Computed values

[r2SCAN] CaNiN (calcium nickel nitride) [P42/mmc, No. 131]: volume per atom = 15 Å³ per atom [experimental value: volume = 14.98 Å³/atom (diffraction)]